Calculated properties

Within GGA-PBEsol, ZnSiSe (space group P3m1) is found to have a density of states N(E) averaged over approximately E_F ± 0.2 eV of 0.307 states/eV per atom and a Fermi-surface average of v_F of 9.100 10⁵ m/s.
Within r²SCAN, Cu₃NO₃Se (space group R3c) is found to have a lowest optical phonon frequency at Γ (imaginary shown as negative) of 43.50 cm^-1.
Within HSE, Sr2Y2O5 (space group P4/mmm) is found to have a calculated band gap E_g of 3.52 eV.
Within PET-OMAD-S (machine-learned potential), SrAg₆Si₂ (strontium silver silicide) (space group P4/mmm) is found to have a V/N of 18.3 A^3/atom.
C₁₆H₄F₆P₂Se₂ (space group P-1) was studied in rVV10, where its bulk modulus B equals 16 GPa.
Within r²SCAN, intermetallic HfRu₂Cu (space group P4/mmm) (at a pressure of 8 GPa) is found to have a relative change in volume ΔV/V_0 of -3.317 %.
HfNbCS (space group P63mc) was studied in r²SCAN-L, where its calculated band gap E_g equals 0.00 eV.
Within PET-OMat-S (machine-learned potential), In2Y2B3N7 (space group Imm2) is found to have an enthalpy of formation of -0.26 eV per atom.
intermetallic V₄Pd₄AgAu₃ (space group C2) (under biaxial strain of -0.5% in the (001) plane) was studied in GGA-PBEsol (remark: doubtful), where its density of states N(E) averaged over approximately E_F ± 0.4 eV equals 0.791 states/eV per atom, its maximum site-projected spin moment equals 0.631 μ_B, its E(ε) − E(0) equals 0.610 meV atom⁻¹ and its average in-plane stress (σ_xx + σ_yy)/2 (tensile > 0) equals -1.247 GPa.
Within HSE, intermetallic Ba₄NiAu (space group C2/m) is found to have a density of states N(E) averaged over approximately E_F ± 0.2 eV of 0.657 states/eV per atom.
Within r²SCAN, Rb2AgBiBr6 (space group Fm-3m) (-1% uniaxial strain along [111]) is found to have a calculated smallest valence-to-conduction band gap at the same k-point of 2.678 eV.
Within HSE, Ba2CaMgCd2N2As2 (space group Cm) is found to have an average distance from the N site to its first coordination shell of 2.321 Å.
intermetallic MnCo₂In (space group Fm-3m) was studied in GGA-PBEsol (remark: without LO-TO splitting), where its highest optical phonon frequency at Γ equals 249 cm^-1.
BaCu₄As₂ (barium copper arsenide) (space group R-3m) (under biaxial strain of +0.8% in the (0001) plane) was studied in r²SCAN, where its density of states N(E) averaged over approximately E_F ± 0.2 eV equals 0.199 states/eV per atom, its E(ε) − E(0) equals 1.118 meV atom⁻¹ and its average in-plane stress (σ_xx + σ_yy)/2 (tensile > 0) equals 1.477 GPa.
TaAs (space group I41md) was studied in r²SCAN+D3(BJ)-ATM, where its V/N equals 17.2 A^3/atom.
Within DSH, KClF6 (space group R-3m) (+0.8% biaxial strain in the (11-20) plane) is found to have a calculated band gap E_g of 7.06 eV.
Mg₂CdSe₂Te (space group Cmc2₁) was studied in HSE, where its calculated smallest valence-to-conduction band gap at the same k-point equals 2.769 eV and its orientationally averaged effective hole mass (harmonic average) equals 0.513 m_e.
BeCdHgSe₃ (beryllium cadmium mercury selenide) (space group P3m1) was studied in r²SCAN, where its V/N equals 25.1 A^3/atom.
SnZn₄Se₅ (tin zinc selenide) (space group I-4m2) was studied in GGA-PBEsol, where its enthalpy of formation equals -0.52 eV per atom.
AuCu5Sn2 (space group Pmm2) was studied in r²SCAN, where its enthalpy of formation equals 0.02 eV per atom.
Within SevenNet-l3i5 (machine-learned potential), intermetallic PtBi₂ (space group C2/m) is found to have a bulk modulus B of 45 GPa.
SrTiIrAl (space group F-43m) was studied in PET-OMat-S (machine-learned potential), where its enthalpy of formation equals -0.07 eV per atom.
Within GFN1-xTB (tight binding), β-Sn (uniaxial strain ε = +1.2% along [001]) is found to have a V/N of 22.5 A^3/atom. As measured, unstrained Sn (I41/amd) has a volume of 27.06 Å³/atom (298 K, diffraction).
Within r²SCAN+D3(BJ), SiBiSe₃ (space group R-3) is found to have a V/N of 27.3 A^3/atom.
Within GGA-PBEsol, Cs₃RbOI₂ (space group Immm) (remark: without LO-TO splitting) is found to have a highest optical phonon frequency at Γ of 220 cm^-1.
intermetallic RuCu₃Al₃ (space group R3m) was studied in PET-MAD-S 1.6 (machine-learned potential), where its bulk modulus B equals 123 GPa.
intermetallic MgRePd₆ (space group I4mm) was studied in GGA-PBEsol, where its V/N equals 14.6 A^3/atom.
Within LAK, Ta2Pt3 (space group Immm) (remark: doubtful: it includes the strain energy of another functional's geometry) is found to have an enthalpy of formation of -0.72 eV per atom.
Within RPA@r²SCAN, VTaCSe₂ (space group P3m1) is found to have an enthalpy of formation of -0.79 eV per atom.
Within GGA-PBEsol, ZnGa2SnN4 (space group Pm) is found to have a bulk modulus B of 164 GPa.
BaCdSeTe (space group R3m) (with the lattice vectors of BaSrSeTe) was studied in TASK, where its calculated band gap E_g equals 2.31 eV.
Within HSE, intermetallic VRu₂Zn (space group Fm-3m) is found to have a bulk modulus B of 257 GPa.